At the hybrid DFT (HSE06) level, ErCl3 (Fddd) (remark: 4f levels left out) shows a calculated min. direct gap of 6.11 eV. At the r2SCAN+U level, Fe5O6 (P2_1/c) shows a calculated min. direct gap of 1.47 eV. At the hybrid DFT (HSE06) level, AuSbS2 (P2_1/c) shows a calculated min. direct gap of 2.39 eV and a calculated band-gap energy (incl. SOC) of 2.13 eV. At the HSE06+D3 level, AlAgGeTe4 (I-4) shows a calculated min. direct gap of 1.88 eV, a mass per unit volume of 5.81 g/cm^3 and an energy above the convex hull of competing phases of 2 meV atom⁻¹. At the hybrid DFT (HSE06) level, Tl3IO6 (R3) shows a calculated min. direct gap of 3.05 eV and a calculated band-gap energy (incl. SOC) of 2.77 eV. At the hybrid DFT (HSE06) level, MgZnNbO2F3 (Pmn21) shows a calculated min. direct gap of 2.42 eV. According to hybrid DFT (HSE06), Ca2BC3O5N3 (R3) has a calculated min. direct gap of 5.70 eV, a mass per unit volume of 2.65 g/cm^3 and an energy above the convex hull of competing phases of 45 meV atom⁻¹. In the lab, ZnO (F-43m) shows a band gap of 3.27 eV (zinc blende). In the lab, ZnO (zincite, P63mc) shows a density of 5.675 g/cm³ (298 K, theoretical, from X-ray diffraction). At the hybrid DFT (HSE06) level, ZnO (F-43m) shows a calculated min. direct gap of 2.38 eV, a mass per unit volume of 5.66 g/cm^3 and an energy above the convex hull of competing phases of 11 meV atom⁻¹. Experimentally, Y2SiO5 (C2/c) has an optical gap of 6.69 eV (8 K). At the hybrid DFT (HSE06) level, X2 phase Y2SiO5 shows a calculated min. direct gap of 6.51 eV and a calculated band-gap energy (incl. SOC) of 6.51 eV. According to hybrid DFT (HSE06), TiAlLa3Te7 (P6_3) has a calculated min. direct gap of 1.32 eV and a calculated band-gap energy (incl. SOC) of 1.29 eV. At the DFT (r2SCAN) level, ZrSi2O6 (P-31m) shows a calculated min. direct gap of 4.48 eV. According to r2SCAN+U, V3AlRbO8 (Cm) has a calculated min. direct gap of 1.16 eV.